DFT results

Crystal & Space group & System & Method & Remark & Result & measured \\
\hline
WSeTe & P6$_3$mc, No. 186 & - & LDA & doubtful: it includes the strain energy of another functional's geometry & formation energy -0.3 eV/atom & - \\
InLi$_3$O$_2$ (indium lithium oxide) & R$\bar{3}$m, No. 166 & - & SevenNet-0 (machine-learned potential) & doubtful: it relaxed to a cell whose proportions differ from the given one's by over 8% & bulk modulus 47 GPa & - \\
Y$_5$Pb$_3$ intermetallic & P6$_3$/mcm, No. 193 & biaxially strained by +1% in the (10$\bar{1}$0) plane & LDA & - & density of states within about 0.4 eV of the Fermi level 0.692 states/eV per atom & - \\
MgCo$_2$F$_8$ (magnesium cobalt fluoride) & I422, No. 97 & - & r²SCAN & - & largest spin moment on one atom 3.150 μB & - \\
ordered CuS$_{0.5}$Te$_{0.5}$ & Cm, No. 8 & - & PBEsol & - & volume 20 Å³/atom & - \\
Ba$_2$BiTaO$_6$ (barium bismuth tantalum oxide) & Amm2, No. 38 & - & PBEsol & - & calculated smallest direct gap 0.720 eV & Ba2BiTaO6 (R-3): band gap = 3.2 eV (film, 40 nm, optical absorption) \\
YAlO3 & R-3c & +1.5% biaxial strain in the (0001) plane & r²SCAN & - & volume 10 Å³/atom & unstrained YAlO3 (P63/mmc): volume = 12.34 Å³/atom (diffraction) \\
CdMgGa4O8 & F-43m & -1% biaxial strain in the (001) plane & PBEsol & - & electron effective mass 0.24 m_e & - \\
A15 Cr$_3$Si & - & - & r²SCAN & - & volume 11 Å³/atom & volume = 11.81 Å³/atom (diffraction) \\
ordered YGa$_{0.5}$Al$_{0.5}$N$_2$ & P3m1, No. 156 & under 3 GPa pressure & PBE & - & lattice constant a 3.493 Å; lattice constant c 10.95 Å; density 4.745 g/cm³; mean distance to the nearest neighbour 2.004 Å & - \\
PdBrCl & Cc, No. 9 & +2% axial strain in the [100] direction & HSE06@PBE & - & calculated smallest direct gap 2.421 eV & - \\
Tl$_2$O (thallium oxide) & - & freestanding sheet & PBE+SOC & - & calculated smallest direct gap 0.946 eV & - \\
ordered W$_{0.5}$Mo$_{0.5}$ & Cmmm, No. 65 & - & PBE & - & lattice constant a 3.175 Å; lattice constant b 4.487 Å; lattice constant c 13.47 Å; density 14.52 g/cm³; mean distance to the nearest neighbour 2.744 Å; shortest distance from W to another atom 2.749 Å & - \\
ordered NaTa$_{0.5}$Nb$_{0.5}$O$_3$ & P4/mmm, No. 123 & - & HSE06@PBE & - & calculated band gap 3.5 eV & - \\
wurtzite ZnTe & P63mc & - & revPBE+D3 & without LO-TO splitting & highest zone-center phonon 182 cm-1 & ZnTe (zinc blende, F-43m): highest zone-centre phonon = 177 cm⁻¹ (single crystal, 300 K, off-resonance Raman) \\
Hf$_2$NbSiO$_8$ & P$\bar{4}$m2, No. 115 & under 1.5 GPa pressure & PBE & - & volume 11 Å³/atom & - \\
LiMoSO & R3m, No. 160 & - & SCAN & - & calculated band gap 0.0 eV & - \\
Se & Pm$\bar{3}$m, No. 221 & - & PBE & - & density of states within about 0.2 eV of the Fermi level 0.486 states/eV per atom; mean Fermi velocity 16.07 10⁵ m/s & - \\
rhombohedral BiFeO$_3$ & R3c, No. 161 & biaxially strained by +3.6% in the (0001) plane & PBE & - & largest spin moment on one atom 3.675 μB & unstrained BiFeO3 (R3c): ordered moment = 3.8 μB (for Fe, approximate) \\
ZrTaSiGe & Pmm2, No. 25 & - & revTPSS & - & density of states within about 0.2 eV of the Fermi level 0.411 states/eV per atom & - \\
InGa$_3$Al$_2$N$_6$ (indium gallium aluminum nitride) & Cm, No. 8 & - & B3LYP+D3(BJ) & - & calculated smallest direct gap 3.318 eV & - \\
Fe$_3$TlSe$_3$ (iron thallium selenide) & P6$_3$/m, No. 176 & same cell size and shape as Fe$_3$TlTe$_3$ & PBE & - & density of states within about 0.4 eV of the Fermi level 0.600 states/eV per atom; spin polarisation near the Fermi level 33.88 %; largest spin moment on one atom 2.069 μB & - \\
CsLiNiF6 & F-43m & - & PBEsol & - & electron effective mass 3.28 m_e & - \\
Ga2AlAs3 & P3m1 & +1.6% biaxial strain in the (0001) plane & PBEsol & - & lattice constant a 4.087 Å; lattice constant c 9.770 Å; density 4.596 g/cm³; mean distance to the nearest neighbour 2.466 Å; shortest distance from Ga to its first shell of neighbours 2.463 Å; longest distance from Ga to its first shell of neighbours 2.492 Å & - \\
natrite (Na$_2$CO$_3$) & - & biaxially strained by +2% in the (010) plane & r²SCAN & doubtful & hole mass (harmonic mean over directions) 2.928 m_e & - \\
SnCSi$_6$ & P$\bar{4}$2m, No. 111 & - & PBE & - & volume 19 Å³/atom & - \\
NbSnO$_4$ (niobium tin oxide) & R$\bar{3}$m, No. 166 & - & PBEsol & - & density 7.100 g/cm³; mean distance to the nearest neighbour 2.120 Å; lattice constant a 3.585 Å; lattice constant c 17.37 Å; mean distance from the Nb site to its 8 nearest neighbours 2.134 Å & - \\
La2FeAlO6 & P4/mmm & - & PET-OMat-S (machine-learned potential) & without LO-TO splitting & highest zone-center phonon 680 cm-1 & - \\
ordered Cd$_{0.5}$Hg$_{0.5}$Se & P3m1, No. 156 & -0.75% axial strain in the [1$\bar{1}$00] direction & PBE & - & lattice constant a 4.392 Å; lattice constant c 7.213 Å; density 6.453 g/cm³; mean distance to the nearest neighbour 2.694 Å; shortest distance from Se to its first shell of neighbours 2.686 Å; longest distance from Se to its first shell of neighbours 2.716 Å & - \\
ordered Cs$_{0.5}$Rb$_{0.5}$Os$_2$O$_6$ & I$\bar{4}$m2, No. 119 & - & MACE-MPA-0 (machine-learned potential) & doubtful & volume 15 Å³/atom & - \\
rock-salt ZrN & - & - & revTPSS & without LO-TO splitting & highest zone-center phonon 502 cm-1 & - \\
LiCl (lithium chloride) & P6$_3$mc, No. 186 & under 1 GPa pressure & LDA & - & volume 19 Å³/atom & LiCl (Fm-3m) at ambient pressure: volume = 17.00 Å³/atom (diffraction) \\